First-principles data

## orthorhombic PZT 50/50 (Pb₂ZrTiO₆) [Pmm2, #25]
LDA results
remark: doubtful
reciprocal of the direction-averaged inverse hole effective mass: 0.556 m_e

## matlockite-type BaFI [P4/nmm], -0.8% uniaxial strain along [100]
PBE+D3 results
remark: doubtful
reciprocal of the direction-averaged inverse hole effective mass: 0.949 m_e

## Hf2GeSiO8 [I-4]
PBE results
remark: doubtful
reciprocal of the direction-averaged inverse hole effective mass: 1.496 m_e

## tetragonal BaCuTeF [P4/nmm, #129]
LDA results
reciprocal of the direction-averaged inverse hole effective mass: 0.451 m_e

## Cu2GaAlO4 [P-3m1]
optB86b-vdW results
remark: doubtful
reciprocal of the direction-averaged inverse hole effective mass: 7.180 m_e

## trigonal GeBi₄Te₇ [P-3m1, #164], at 3 GPa
rev-vdW-DF2 results
reciprocal of the direction-averaged inverse hole effective mass: 0.042 m_e

## trigonal Zn₂SeTe [P3m1, #156]
mBJ results
reciprocal of the direction-averaged inverse hole effective mass: 0.379 m_e

## orthorhombic Li₂TaNbO₆ [Pmm2, #25]
LDA results
reciprocal of the direction-averaged inverse hole effective mass: 1.614 m_e

## trigonal GaAlP₂ [P3m1, #156], uniaxial ε_[11-20] = +1.5%, ε⊥ = 0
PBE+D3 results
reciprocal of the direction-averaged inverse hole effective mass: 0.310 m_e
strain energy: 2.173 meV atom⁻¹
axial stress under uniaxial loading (tensile positive): 2.213 GPa

## Ge3Sn3N8 [C2]
PBEsol results
reciprocal of the direction-averaged inverse hole effective mass: 1.487 m_e

## tetragonal Ba₃ZrTi₂O₉ [P4mm, #99]
RPBE results
remark: doubtful
reciprocal of the direction-averaged inverse hole effective mass: 1.234 m_e

## GaAlS3 [R-3]
optB86b-vdW results
reciprocal of the direction-averaged inverse hole effective mass: 0.625 m_e

## orthorhombic In₂AlP₂Sb [Imm2, #44], -1% [001] uniaxial strain
r2SCAN results
reciprocal of the direction-averaged inverse hole effective mass: 0.172 m_e
strain energy: 0.514 meV atom⁻¹
axial stress under uniaxial loading (tensile positive): -0.595 GPa

## monoclinic GeSiN₂O [Cm, #8], biaxially strained by -0.5% in the (001) plane
GLLB-SC results
remark: doubtful
reciprocal of the direction-averaged inverse hole effective mass: 3.496 m_e

## rhombohedral ScGa₂Al₂N₅ [R3m, #160]
PBEsol results
reciprocal of the direction-averaged inverse hole effective mass: 0.698 m_e

## trigonal YScInN₃ [P3m1, #156]
TPSS results
remark: doubtful
reciprocal of the direction-averaged inverse hole effective mass: 0.426 m_e

## wurtzite zinc sulphide [P6₃mc, #186], -1.5% [1-100] uniaxial strain
PBE results
reciprocal of the direction-averaged inverse hole effective mass: 0.462 m_e
strain energy: 1.331 meV atom⁻¹
axial stress under uniaxial loading (tensile positive): -1.318 GPa
observed: unstrained ZnS (P63mc): hole mass = 0.49 m_e (in the basal plane, top)

## monoclinic GaAl₃N₄ [Cm, #8], biaxially strained by -1% in the (001) plane
PBE results
reciprocal of the direction-averaged inverse hole effective mass: 0.683 m_e

## tetragonal Cd₂HfTiO₆ [I4/m, #87]
vdW-DF-cx results
reciprocal of the direction-averaged inverse hole effective mass: 2.467 m_e

## La3NbO7 [Cmcm], -1.2% uniaxial strain along [100]
LDA results
reciprocal of the direction-averaged inverse hole effective mass: 2.150 m_e
strain energy: 1.152 meV atom⁻¹
axial stress under uniaxial loading (tensile positive): -2.057 GPa

## monoclinic Mg₂GeSnN₄ [Pc, #7], biaxially strained by +2% in the (001) plane
PBE+D3(BJ) results
reciprocal of the direction-averaged inverse hole effective mass: 0.513 m_e
strain energy: 7.745 meV atom⁻¹
mean in-plane normal stress in the tension-positive convention: 4.837 GPa

## CsRbSnF6 [P3m1]
PBEsol results
remark: doubtful
reciprocal of the direction-averaged inverse hole effective mass: 8.163 m_e

## orthorhombic Pb₃HfSn₂O₉ [Cmmm, #65]
r2SCAN results
remark: doubtful
reciprocal of the direction-averaged inverse hole effective mass: 1.600 m_e

## thallium(I) fluoride (TlF), nanosheet
vdW-DF-cx results
reciprocal of the direction-averaged inverse hole effective mass: 1.000 m_e